Computed values

revPBE+D3(BJ) predicts that Pb$_4$C$_3$Ge [P$\bar{4}$m2] (+3% equibiaxial strain in (001)) has an average DOS within approximately ±0.2 eV of the Fermi level of 0.220 states/eV per atom and an average in-plane normal stress (+ tensile, − compressive) of 2.095 GPa. SCAN gives AlRhLi$_2$ [F$\bar{4}$3m] (+1.2% axial strain in the [110] direction) an average DOS within approximately ±0.2 eV of the Fermi level of 0.314 states/eV per atom and a Fermi velocity averaged over the Fermi surface of 8.164 10⁵ m/s. LDA gives Pd$_3$In$_2$Ge [R$\bar{3}$m] an average DOS within approximately ±0.2 eV of the Fermi level of 0.486 states/eV per atom. r2SCAN gives tungsten mononitride [P6$_3$mc] an average DOS within approximately ±0.2 eV of the Fermi level of 0.654 states/eV per atom. LDA gives TaNbNi2Al4 [Cm] (at 7.5 GPa) an average DOS within approximately ±0.2 eV of the Fermi level of 0.742 states/eV per atom. PBEsol predicts that zirconium carbide [Fm$\bar{3}$m] (fixed NbC cell) has an average DOS within approximately ±0.2 eV of the Fermi level of 0.135 states/eV per atom. LDA gives Ru$_3$Si$_2$ [P$\bar{6}$m2] (fixed Ru$_3$Ge$_2$ cell) an average DOS within approximately ±0.2 eV of the Fermi level of 1.080 states/eV per atom. PBEsol predicts that RuAl$_3$Ta$_4$ [Im$\bar{3}$m] has an average DOS within approximately ±0.2 eV of the Fermi level of 0.925 states/eV per atom. LDA predicts that SnCuInAg [Pm] (-3% axial strain along [001] at fixed cross-section) has an average DOS within approximately ±0.2 eV of the Fermi level of 0.336 states/eV per atom. vdW-DF-C09 gives PtCoAl2 [P4/mmm] an average DOS within approximately ±0.2 eV of the Fermi level of 0.415 states/eV per atom, a Fermi velocity averaged over the Fermi surface of 5.400 10⁵ m/s, a spin polarization ratio near the Fermi energy of 7.09 % and a maximum local spin moment of 0.681 μ_B. LAK predicts that HfZrSiGe [Pm] has an average DOS within approximately ±0.2 eV of the Fermi level of 0.286 states/eV per atom. PBE gives ordered Ge$_{0.75}$Sn$_{0.25}$ [P$\bar{4}$m2] an average DOS within approximately ±0.2 eV of the Fermi level of 0.064 states/eV per atom. vdW-DF-cx predicts that Ni$_2$Ru$_3$ [P4/mmm] has an average DOS within approximately ±0.2 eV of the Fermi level of 1.338 states/eV per atom. PBEsol gives CoMo$_2$S$_4$ [C2/m] (+1% equibiaxial strain in (001)) an average DOS within approximately ±0.2 eV of the Fermi level of 0.530 states/eV per atom, an E(ε) − E(0) of 2.126 meV per atom and an average in-plane normal stress (+ tensile, − compressive) of 2.383 GPa. rSCAN gives Ge2Ga2Te5 [P-3m1] an average DOS within approximately ±0.2 eV of the Fermi level of 0.337 states/eV per atom. PBE predicts that CoMnSr$_2$O$_6$ [P4/mmm] has an average DOS within approximately ±0.2 eV of the Fermi level of 0.586 states/eV per atom, a spin polarization ratio near the Fermi energy of 7.77 % and a maximum local spin moment of 2.325 μ_B. PBEsol predicts that Al$_3$CoPtIr [P4mm] (+1.6% axial strain in the [100] direction) has an average DOS within approximately ±0.2 eV of the Fermi level of 0.425 states/eV per atom, an E(ε) − E(0) of 1.602 meV per atom and a uniaxial stress (+ tensile, − compressive) of 2.327 GPa. LDA predicts that CoRuSi$_4$ [P4/mmm] (at 16 GPa) has an average DOS within approximately ±0.2 eV of the Fermi level of 0.355 states/eV per atom. PBEsol predicts that alpha-tungsten disilicide (+2% axial strain along [001] at fixed cross-section) has an average DOS within approximately ±0.2 eV of the Fermi level of 0.103 states/eV per atom, an E(ε) − E(0) of 8.645 meV per atom and a uniaxial stress (+ tensile, − compressive) of 10.18 GPa. PW91 predicts that a two-dimensional crystal of Re$_2$S$_3$Se has an average DOS within approximately ±0.2 eV of the Fermi level of 0.252 states/eV per atom. r2SCAN gives β′-ZnAg an average DOS within approximately ±0.2 eV of the Fermi level of 0.235 states/eV per atom and a Fermi velocity averaged over the Fermi surface of 15.24 10⁵ m/s. GFN1-xTB (tight binding) predicts that silicon carbide [Cm] (-0.8% axial strain in the [010] direction) (remark: doubtful: it relaxed to a cell whose proportions differ from the given one's by over 8%) has an average DOS within approximately ±0.2 eV of the Fermi level of 0.325 states/eV per atom, an E(ε) − E(0) of 0.293 meV per atom and a uniaxial stress (+ tensile, − compressive) of -1.064 GPa. PBE predicts that HfW3C4 [P-43m] has an average DOS within approximately ±0.2 eV of the Fermi level of 0.502 states/eV per atom. RPBE gives a two-dimensional structure of W$_3$NbO$_8$ an average DOS within approximately ±0.2 eV of the Fermi level of 0.113 states/eV per atom. PBE gives FeZnSe$_2$ [P$\bar{4}$m2] (remark: not the ground state) an average DOS within approximately ±0.2 eV of the Fermi level of 0.789 states/eV per atom, a Fermi velocity averaged over the Fermi surface of 1.496 10⁵ m/s, a spin polarization ratio near the Fermi energy of -84.31 % and a maximum local spin moment of 3.121 μ_B. PBEsol predicts that D019 AlZr$_3$ has an average DOS within approximately ±0.2 eV of the Fermi level of 0.849 states/eV per atom. PBE gives B2 LaMg [Pm-3m] an average DOS within approximately ±0.2 eV of the Fermi level of 1.049 states/eV per atom and a Fermi velocity averaged over the Fermi surface of 3.441 10⁵ m/s. PBE predicts that Co [Im-3m] has an average DOS within approximately ±0.2 eV of the Fermi level of 1.465 states/eV per atom, a Fermi velocity averaged over the Fermi surface of 3.286 10⁵ m/s, a spin polarization ratio near the Fermi energy of -79.66 % and a maximum local spin moment of 1.800 μ_B. Measurements on Co (Im-3m) find an ordered moment of 1.7 μB (film, for Co). r2SCAN predicts that Ni$_2$CoSi$_6$ [I4/mmm] (-1% equibiaxial strain in (110)) has an average DOS within approximately ±0.2 eV of the Fermi level of 0.138 states/eV per atom. PBE gives VHfN$_2$ [P4/mmm] (fixed HfNbN$_2$ cell) an average DOS within approximately ±0.2 eV of the Fermi level of 0.704 states/eV per atom, a Fermi velocity averaged over the Fermi surface of 3.357 10⁵ m/s, a spin polarization ratio near the Fermi energy of 55.91 % and a maximum local spin moment of 1.608 μ_B. PBE predicts that Cr2Cu2C [P4/mmm] (remark: not the ground state; doubtful) has an average DOS within approximately ±0.2 eV of the Fermi level of 0.526 states/eV per atom, a spin polarization ratio near the Fermi energy of -23.82 % and a maximum local spin moment of 3.496 μ_B. RPBE predicts that CoAg3 [P-6m2] (-2% biaxial strain in the (0001) plane) has an average DOS within approximately ±0.2 eV of the Fermi level of 0.672 states/eV per atom, a Fermi velocity averaged over the Fermi surface of 4.736 10⁵ m/s, a spin polarization ratio near the Fermi energy of -58.68 % and a maximum local spin moment of 1.821 μ_B.